Simulation summary

cubic Cs₂RbIrO₆ (Fm3̄m, no. 225)
functional: PBEsol
remark: doubtful
reciprocal of the direction-averaged inverse hole effective mass: 5.662 m_0

monoclinic CaInLiS₃ (C2/m, no. 12)
functional: PET-MAD-S 1.6 (machine-learned potential)
remark: without LO-TO splitting
highest optical phonon frequency at Γ: 415 cm⁻¹

cubic NaLiS (F4̄3m, no. 216)
functional: PET-OMAD-S (machine-learned potential)
remark: without LO-TO splitting
highest optical phonon frequency at Γ: 263 cm⁻¹

rhombohedral LiInS₂ (lithium indium disulfide) (R3̄m, no. 166)
functional: MACE-MPA-0+D3(BJ) (machine-learned potential)
modulus of rigidity (Hill average): 42.12 GPa
polycrystalline Young's modulus (Hill): 104.2 GPa
second-order elastic constant C11: 143.6 GPa
second-order elastic constant C12: 47.12 GPa
second-order elastic constant C13: 32.80 GPa
second-order elastic constant C33: 96.15 GPa

orthorhombic K₃NaCl₄ (Cmmm, no. 65)
functional: optB88-vdW
calculated energy band gap: 5.14 eV

trigonal Sn₃Ge₂Si₃ (P3m1, no. 156), external pressure of 2 GPa
functional: OFR2
volume per atom: 24.8 Å³/atom

monoclinic LaScO₃ (lanthanum scandium oxide) (P2₁/m, no. 11)
functional: PBEsol
static dielectric constant κ: 15.4
observed: LaScO3 (Pnma): static permittivity = 30 (298 K)

CdI2-type hafnium(IV) selenide, -2% uniaxial strain parallel to [0001]
functional: HSE06+D3(BJ)
calculated minimum direct band gap: 2.112 eV
observed: unstrained HfSe2 (1T, P-3m1): smallest direct gap = 2.02 eV (reflectivity)

cubic RbAu (rubidium auride) (Fm3̄m, no. 225), at the lattice parameters of CsAu
functional: HSE06
remark: without LO-TO splitting
highest optical phonon frequency at Γ: 43 cm⁻¹

tetragonal Sr₂Cu₂InSi (P4mm, no. 99)
functional: PET-OMat-S (machine-learned potential)
volume per atom: 24.4 Å³/atom

LaGa6 (P4/mmm)
functional: optPBE-vdW
formation enthalpy: -0.35 eV/atom

trigonal Hf₂Ta₃WC₆ (P3̄m1, no. 164)
functional: AM05
N(E) within ~0.4 eV of EF: 0.305 states/eV per atom

CaNiGa2 (Cmcm)
functional: PBEsol
formation enthalpy: -0.53 eV/atom

hexagonal CsAgTe (P6̄m2, no. 187)
functional: HSE06
calculated minimum direct band gap: 1.415 eV
reciprocal of the direction-averaged inverse hole effective mass: 0.288 m_0

trigonal Cd₃Se₂Te (P3m1, no. 156)
functional: Stillinger-Weber (force field)
volume per atom: 29.7 Å³/atom

Al2NP (P-4m2), -1.6% uniaxial strain along [100]
functional: PBEsol
remark: doubtful
ρ(300 K): 47.3 uOhm cm

hexagonal Co₃Si (P6₃/mmc, no. 194), +3% (101̄0) biaxial strain, out-of-plane dimension fixed
functional: HISS
N(E) within ~0.2 eV of EF: 0.464 states/eV per atom
strain energy Es: 36.45 meV atom⁻¹
avg. in-plane stress (+ = tension): 18.44 GPa

hexagonal KLaO₂ (P6₃/mmc, no. 194)
functional: HSE06
calculated energy band gap: 5.26 eV

monoclinic AlCl₂I (C2/m, no. 12), at the lattice parameters of GaCl₂I
functional: G0W0+BSE
binding energy E_bind of the lowest momentum-direct exciton: 1.418 eV
energy of the first bright exciton: 4.991 eV
n(589 nm) with excitonic effects: 1.759

orthorhombic Zr₂NbCo₂ (Immm, no. 71), biaxially strained by +1.2% in the (001) plane
functional: HSE06
calculated energy band gap: 0.00 eV

NiCuTe (F-43m), -2% biaxial strain in the (001) plane
functional: r²SCAN+SOC
N(E) within ~0.2 eV of EF: 0.510 states/eV per atom
average Fermi velocity: 5.851 10⁵ m/s
strain energy Es: 3.425 meV atom⁻¹
avg. in-plane stress (+ = tension): -1.464 GPa

orthorhombic Sc₂TiS₄ (Cmmm, no. 65)
functional: HSE06
calculated energy band gap: 0.00 eV

Pd5ZnP (P4/mmm)
functional: r2SCAN
N(E) within ~0.2 eV of EF: 0.338 states/eV per atom

orthorhombic SiSn (I2₁2₁2₁, no. 24)
functional: r2SCAN
K0: 64 GPa